Calculated properties

[DFT (LDA)] tetragonal BiSn4Te5 (I4/m), (1 1 0) facet, 21.1 Å thin film (remark: doubtful): mean density of states in a window of roughly ±0.2 eV centred on E_F = 0.446 states/eV per atom
[DFT (LDA)] tetragonal Al4NiRh3 (P4/mmm), iridium-for-rhodium substitution (14-fold site), 1 out of 12: mean density of states in a window of roughly ±0.4 eV centred on E_F = 0.363 states/eV per atom
[r2SCAN+SOC] tetragonal CuPdCs2Cl6 (I4/mmm), neutral missing chlorine atom (next to 1 Cu and 1 Pd), 30-atom supercell, referenced to the pure elements (remark: doubtful: it includes the strain energy of another functional's geometry): defect formation enthalpy ΔH_f = 1.47 eV
[DFT-PBEsol] monoclinic VP4 (C2/m), (0 0 1) facet, 14.6 Å thin film: work function Φ = 5.17 eV
[DFT-HSE06] tetragonal RhSrGeSi2 (I4mm), arsenic-for-silicon substitution, 1 out of 10: mean density of states in a window of roughly ±0.4 eV centred on E_F = 0.287 states/eV per atom
[DFT-PBEsol] orthorhombic GaInSr2O5 (Ima2): mean atomic volume = 14.5 Å3/atom
[DFT-r2SCAN] Pd8InGa2 (Immm), Ni substituting for Pd (next to 2 Ga, 2 In and 7 Pd), 1 in 24: cell parameter a = 4.087 Å, b lattice parameter = 6.856 Å, c lattice constant = 12.09 Å, doped-site bond distance d_avg, averaged over the 11 nearest neighbours = 2.739 Å, ΔV/V (per-atom volumes) = -0.858 %
[optB86b-vdW] monoclinic TlLiCl4 (C2/m), sheet, 2L: calculated minimum direct energy gap = 2.351 eV
[rev-vdW-DF2] trigonal Ge5Si (P31m), indium-for-silicon substitution, 1 out of 6 (remark: doubtful): energy of substitution = 0.54 eV
[DFT-PBEsol] monoclinic Ti2TaSi3 (P2/m): calculated band gap = 0.00 eV
[DFT-r2SCAN] trigonal BiNb2K3O9 (P-3m1), sulfur-for-oxygen substitution (next to 2 Nb), 1 out of 18: cell parameter a = 5.801 Å, c lattice constant = 7.114 Å, doped-site bond distance d_avg, averaged over the 2 nearest neighbours = 2.390 Å, ΔV/V (per-atom volumes) = 4.572 %
[r2SCAN+SOC] orthorhombic perovskite InLaO3, rhenium-for-indium substitution, 25% Re-doped: net spin magnetic moment per cell = 1.928 μ_B, maximum local spin moment = 1.603 μ_B, maximum absolute local orbital moment = 0.089 μ_B
[DFT-r2SCAN] Ni3InBi (P-6m2), (11-20) surface, 8.5 Å film: work function Φ = 4.40 eV
[DFT-r2SCAN] trigonal Ti2HfC2N (P3m1), (11-20) facet, 7.8 Å thin film: mean density of states in a window of roughly ±0.2 eV centred on E_F = 0.270 states/eV per atom
[DFT-PBEsol] ZnN6 (P1), B substituting for Zn, 1 in 4 (remark: doubtful: it relaxed to a cell whose proportions differ from the given one's by over 8%): net spin magnetic moment per cell = 1 μ_B, maximum local spin moment = 0.242 μ_B
[HSEsol] Au7AgIn6Sn2 (Pmm2), Zn substituting for Sn (next to 2 Ag and 5 Au), 1 in 4: mean density of states in a window of roughly ±0.4 eV centred on E_F = 0.276 states/eV per atom
[DFT-r2SCAN] BeCd4SSe4 (R3m), neutral H interstitial, 40-atom cell, from the pure elements: defect formation enthalpy ΔH_f = 2.19 eV
[DFT-r2SCAN] tetragonal CuAg9 (P4/m): cell parameter a = 6.435 Å, c lattice constant = 4.040 Å, theoretical density = 10.27 g/cm^3, ⟨d_NN⟩ = 2.831 Å, shortest nearest-neighbor distance = 2.816 Å
[DFT-PBEsol] rhombohedral Al2In5N3As4 (R3m), phosphorus-for-arsenic substitution (site 4 of 4), 25% P-doped: mean density of states in a window of roughly ±0.4 eV centred on E_F = 0.068 states/eV per atom
[DFT-HSE06] trigonal Zr3HfN2 (P-3m1), neutral zirconium on the hafnium site, 36-atom supercell, referenced to the pure elements (remark: doubtful: it includes the strain energy of another functional's geometry): defect formation enthalpy ΔH_f = 0.00 eV
[DFT-HSE06] Rh3Ga (Pm-3m), (111) surface, 6.6 Å film: mean density of states in a window of roughly ±0.2 eV centred on E_F = 0.566 states/eV per atom
[DFT-PBEsol] hexagonal Ga3RhSc3Si2 (P-62m): formation enthalpy = -0.83 eV atom⁻¹
[r2SCAN+rVV10] trigonal FeRaTeO6 (P312), neutral missing oxygen atom, periodic cell with 27 atoms (remark: doubtful: the cell isn't fully relaxed): calculated maximum bandgap in the neighbourhood of the Fermi energy = 0.803 eV, calculated E_gap (HOMO-LUMO) = 0.803 eV
[mTASK] Mg3ZnSi2O8 (P-3m1), In substituting for Si, 1 in 6: net spin magnetic moment per cell = 1 μ_B, maximum local spin moment = 0.163 μ_B
[DFT (LDA)] monoclinic Cd6S5Se (Cm): m_h* (harmonic average over directions) = 0.275 m_e
[HSE12s] rhombohedral Ti2Si2MoC5 (R3m), gallium-for-silicon substitution (site 2 of 2), 1 out of 8: mean density of states in a window of roughly ±0.4 eV centred on E_F = 0.231 states/eV per atom
[TM] PdIrNb2, (110) film, thickness ≈ 8 Å, Ta substituted for the outermost Nb: mean density of states in a window of roughly ±0.2 eV centred on E_F = 0.828 states/eV per atom
[optB88-vdW] monoclinic V3Ti5C2N2 (Cm), silicon-for-carbon substitution (next to 3 Ti and 3 V), 1 out of 4: mean density of states in a window of roughly ±0.4 eV centred on E_F = 0.684 states/eV per atom
[HISS] Y6In2C (Fm-3m), (111) surface, 16.8 Å film: calculated band gap = 0.00 eV
[HISS+SOC] PtTe2 (P63mc), sheet, 3 layers (remark: doubtful): work function Φ = 4.31 eV; vs measured: PtTe2 (1T, P-3m1): work function = 4.65 eV (single crystal, (001) face, ultraviolet photoelectron spectroscopy)
[MACE-MPA-0 (machine-learned potential)] tetragonal AuAsO4 (I-4): G_VRH = 28.15 GPa, VRH-averaged elastic modulus E = 67.15 GPa, single-crystal elastic constant C11 = 132.6 GPa, single-crystal elastic constant C12 = -31.14 GPa, single-crystal elastic constant C13 = 23.91 GPa, single-crystal elastic constant C33 = 42.56 GPa
[DFT-PBEsol] tetragonal FeYB (P4/nmm), (1 0 1) facet, 12.7 Å thin film: surface energy = 1.99 J m⁻²